First-principles data

[CHGNet 0.3.0+D3(BJ) (machine-learned potential)] cubic perovskite ZrBaO₃, ε_biax = -2.25% in the (001) plane: volume = 14.7 Å³/atom; vs measured: unstrained ZrBaO3 (Pm-3m): volume 14.73 Å³/atom (diffraction)
[rSCAN] rock-salt LaS [Fm-3m]: volume = 25.5 Å³/atom; vs measured: volume 24.24 Å³/atom (diffraction)
[PBE] ZrTi2 [P6/mmm]: density of states within about 0.2 eV of the Fermi level = 1.103 states/eV per atom, mean Fermi velocity = 2.422 10⁵ m/s
[PBEsol] TiW₃ZrC₅ [R3m, rhombohedral], ε_biax = +2.4% in the (0001) plane (remark: doubtful): energy relative to the unstrained cell = 19.39 meV/atom
[PBE] InSc₅N₆ [P2/m, monoclinic], +1% strain applied along the [010] axis: longest distance from N to its first shell of neighbours = 2.339 Å, mean transverse strain = -0.197 %
[GW (G0W0 from PBE)] ZnSe: calculated band gap = 2.39 eV; vs measured: band gap 2.8 eV (0 K)
[PBEsol] GaGeSbSe₄ [I4̄m2, tetragonal], at a pressure of 6 GPa: density of states within about 0.2 eV of the Fermi level = 0.279 states/eV per atom
[PET-MAD-S 1.6 (machine-learned potential)] PbSi4CGe4 [R3m]: shear modulus (Hill average) = 19.09 GPa, Young's modulus (Hill average) = 50.71 GPa, elastic constant C11 = 115.2 GPa, elastic constant C12 = 38.01 GPa, elastic constant C13 = 23.39 GPa, elastic constant C33 = 64.86 GPa
[PBE] Ga₅PAs₂Sb₂ [R3m, rhombohedral], at a pressure of 4.5 GPa: volume = 23.8 Å³/atom
[revTPSS] L21 SnMnNi₂: calculated band gap = 0.00 eV
[rev-vdW-DF2] 2H-WTe₂: calculated band gap = 0.78 eV; vs measured: WTe2 (1T', 6-layer polytype): band gap 0.06 eV (quantum spin Hall monolayer on bilayer graphene/6H-SiC, ARPES)
[PBE+D3(BJ)] ordered WS₁.₂₅Se₀.₇₅ [Cm, monoclinic], ordered, space group Cm, 35% unlike pairs: calculated smallest direct gap = 1.185 eV
[r2SCAN] MoNbO₄ [C2/m, monoclinic], ε_biax = +1.2% in the (010) plane: longest distance from Nb to its first shell of neighbours = 2.086 Å, strain normal to the (010) plane = -0.288 %
[r2SCAN] zincblende SnTe (remark: doubtful: it includes the strain energy of another functional's geometry): energy of formation = 0.06 eV/atom; vs measured: SnTe (NaCl structure (B1), Fm-3m): formation enthalpy -61.2 kJ/mol (298 K)
[PBEsol] TaZrPt2Te8 [P2/m]: density = 8.717 g/cm³, mean distance to the nearest neighbour = 2.739 Å, lattice constant a = 5.986 Å, lattice constant b = 7.861 Å, lattice constant c = 6.814 Å, β of the conventional cell = 90.79 °
[HSE06@PBE] Ga₄ZnCdO₈ [C2/m, monoclinic], ε_biax = -1% in the (001) plane: calculated smallest direct gap = 2.381 eV
[PBE] CrNaSe₂ [C2/m, monoclinic], at a pressure of 3 GPa (remark: not the ground state): volume = 19.9 Å³/atom; vs measured: CrNaSe2 (R-3m) at ambient pressure: volume 20.34 Å³/atom (4 K, diffraction)
[PBEsol] BaSrGe2O6 [P4/mmm]: density = 6.713 g/cm³, mean distance to the nearest neighbour = 2.078 Å, lattice constant a = 3.865 Å, lattice constant c = 7.720 Å, mean distance from the Ge site to its 6 nearest neighbours = 1.932 Å
[HSE06@PBE] La3AgSiS7 [P63]: calculated band gap = 3.42 eV
[PBE] bcc In, -2% strain applied along the [111] axis: density of states within about 0.2 eV of the Fermi level = 0.472 states/eV per atom, mean Fermi velocity = 14.51 10⁵ m/s, energy relative to the unstrained cell = 0.877 meV/atom, uniaxial stress, positive in tension = -0.448 GPa
[PBE] Cu2AlGaO4 [P-3m1]: bulk modulus = 159 GPa
[PBE] Al3ScN4 [P-43m], +0.8% uniaxial strain along [110]: volume = 11.7 Å³/atom
[r2SCAN] Ag2PdSn [Pm]: density of states within about 0.2 eV of the Fermi level = 0.350 states/eV per atom
[LDA] ordered Si₀.₅Ge₀.₅ [P3m1, trigonal]: elastic Debye temperature = 437.2 K
[rev-vdW-DF2] SnZnO₂ [P4mm, tetragonal], at a pressure of 6 GPa: lattice constant a = 3.836 Å, lattice constant c = 3.932 Å, density = 6.203 g/cm³, mean distance to the nearest neighbour = 2.058 Å, shortest distance from Zn to its first shell of neighbours = 2.005 Å, longest distance from Zn to its first shell of neighbours = 2.005 Å
[HSE06@PBE] InAl2B3N6 [Amm2]: calculated smallest direct gap = 2.981 eV
[rev-vdW-DF2] Sn₄S₃Se₄Te [P3m1, trigonal], -1.5% strain applied along the [0001] axis: volume = 25.4 Å³/atom
[SevenNet-l3i5 (machine-learned potential)] TiSi₃C₃Sn [P3m1, trigonal] (remark: without LO-TO splitting): top optical phonon = 811 cm-1
[SCAN] hexagonal close-packed Rh: volume = 13.5 Å³/atom; vs measured: Rh (Fm-3m): volume 13.75 Å³/atom (diffraction)
[PBE] rutile FeF2 [P42/mnm], +1% uniaxial strain along [001] (remark: doubtful): lowest optical phonon at the zone centre (negative if imaginary) = 83.67 cm⁻¹
[rigid-ion Morse (force field)] GeO2 [C2/m] (remark: doubtful: it relaxed to a cell whose proportions differ from the given one's by over 8%): shear modulus (Hill average) = 49.56 GPa, Young's modulus (Hill average) = 127.8 GPa; vs measured: GeO2 (amorphous): shear modulus 18.7 GPa (glass, listed for glass transition range); GeO2 (amorphous, glass): Young's modulus 43.3 GPa
[PBEsol] MnSe [P63/mmc], on the lattice of MnTe: net moment = 2.30 μB/atom